Q: What does PBE+D3(BJ) give for a neutral S-site vacancy (V_S) (site 1 of 2) in indium monosulfide in R3m, No. 160 (28-atom supercell)?
A: The mean outward shift of the defect site's first shell of neighbours is -0.280 Å and the largest shift of a host atom is 0.311 Å.

Task: estimate the PET-OMAD-S (machine-learned potential) result for a (11-20)-oriented ordered AlP0.75Sb0.25 surface in R3m, No. 160 (4.0 Å thick layer).
Answer: surface energy 0.69 J/m2

Task: estimate the PBEsol result for the (100) surface of WMoSi4 in C2/m (8.1 Å film).
Answer: mean distance to the nearest neighbour 2.547 Å, distance between the film's outermost nuclei 6.187 Å and shortest distance between two atoms 2.515 Å

Task: estimate the LDA result for TiBrCl in P4/nmm, No. 129.
Answer: formation energy -1.27 eV/atom

Task: estimate the r2SCAN result for a neutral In antisite on the P site (In_P) in ordered In0.25Al0.75As0.25P0.25Sb0.5 in Pmm2, No. 25 (32-atom supercell).
Answer: mean outward shift of the defect site's first shell of neighbours 0.203 Å and largest shift of a host atom 0.340 Å

Task: estimate the PBE result for a (001) surface slab of nickel monosilicide (thickness ≈ 8 Å, Ge substituted for the outermost Si).
Answer: mean distance to the nearest neighbour 2.297 Å, height between the outermost atoms 7.709 Å and distance from a replaced site to the nearest atom of the rest of the film 2.393 Å

Task: estimate the PBE+D3(BJ) result for an Au-on-Zn substitution (Au_Zn) (site 1 of 2) in CdZn2Te3 in P3m1, No. 156 (site fraction 1/8).
Answer: calculated widest gap near the Fermi level 0.603 eV and calculated gap between filled and empty levels 0.000 eV

Task: estimate the PBEsol result for a (0001)-oriented beta-silicon nitride surface (7.3 Å thick layer).
Answer: electron affinity 3.92 eV
As measured, Si3N4 (amorphous) has an electron affinity of 2 eV.

Task: estimate the RPBE result for a P-on-Ge substitution (P_Ge) (site 5 of 9) in ordered Ge0.75Si0.25 in P3m1, No. 156 (site fraction 1/27) (remark: doubtful: it includes the strain energy of another functional's geometry).
Answer: substitution energy 0.44 eV

Q: What does PBEsol give for a neutral Li antisite on the Ta site (Li_Ta) in LiNbO3-type lithium tantalate (40-atom supercell, elemental reference states)?
A: The formation energy is 13.74 eV.

Task: estimate the PET-OMAD-S (machine-learned potential) result for a neutral Se-site vacancy (V_Se) (site 2 of 4) in NbW3Se8 in Pmm2, No. 25 (24-atom supercell, elemental reference states) (remark: doubtful: it includes the strain energy of another functional's geometry).
Answer: formation energy 3.44 eV

Task: estimate the PBEsol result for a (001)-oriented Pt3Ag2 surface in C2/m, No. 12 (9.0 Å thick layer).
Answer: work function 4.53 eV

Task: estimate the PBE+D3(BJ) result for ordered W0.5Mo0.5SeTe in Pm, No. 6.
Answer: mean electron effective mass 0.55 m_e

Task: estimate the WC result for a Cd-on-In substitution (Cd_In) in LiSrIn3P4 in P-43m, No. 215 (with 16.7% cadmium) (remark: doubtful: a missing or small moment may come from starting with too little spin, or none).
Answer: net spin moment of the cell 0.000 μB and largest spin moment on one atom 0.000 μB

Q: What does PBE give for a (11-20)-oriented AlCu surface in R-3m, No. 166 (7.0 Å thick layer)?
A: The work function is 4.43 eV.

Q: What does PBE give for ordered W0.75Mo0.25O3 in P4mm, No. 99?
A: The calculated gap between filled and empty levels is 0.185 eV and the calculated widest gap near the Fermi level is 0.210 eV.

Task: estimate the MS2 result for a (010)-oriented ordered Ge0.5Si0.5O2 surface in P21212, No. 18 (9.4 Å thick layer).
Answer: calculated smallest direct gap 3.513 eV

Task: estimate the HSE06@PBE result for a two-dimensional crystal of ordered SnS0.75Se0.25 in Pm, No. 6 (layer count 2) (remark: doubtful).
Answer: electron affinity 3.30 eV

Q: What does PBEsol give for a (110)-oriented ordered PbS0.5Se0.5 surface in P4/mmm, No. 123 (6.0 Å thick layer)?
A: The ionization energy is 4.39 eV.

Task: estimate the PBEsol result for Cs2LiVS4 in Fddd, No. 70.
Answer: volume 29.8 Å³/atom
In the lab, it shows a volume of 29.98 Å³/atom (diffraction).

Task: estimate the GLLB-SC result for ordered GaTe0.5Se0.5 in R3m, No. 160.
Answer: calculated smallest direct gap 0.842 eV
In the lab, GaTe0.5Se0.5 (alloy, monoclinic, C2/m) shows a band gap of 1.8 eV (nanostructure, photoluminescence).

Q: What does PBEsol give for a (100)-oriented Ti5VN6 surface in C2/m, No. 12 (12.6 Å thick layer)?
A: The density of states within about 0.2 eV of the Fermi level is 0.449 states/eV per atom.

Task: estimate the PET-OMAD-S (machine-learned potential) result for the (010) surface of AuIn2Sn2 in Fmm2 (4.9 Å film) (remark: doubtful).
Answer: surface energy 0.46 J/m2

Q: What does rigid-ion Morse (force field) give for the (001) surface of anatase-type ZrO2 in I41/amd (5.4 Å film)?
A: The surface energy is 1.69 J/m2.
In experiments on ZrO2 (monoclinic, P21/c), the mean surface energy is 3.4 J/m² (surface enthalpy, anhydrous surface, averaged over facets, calorimetry on nanoparticles).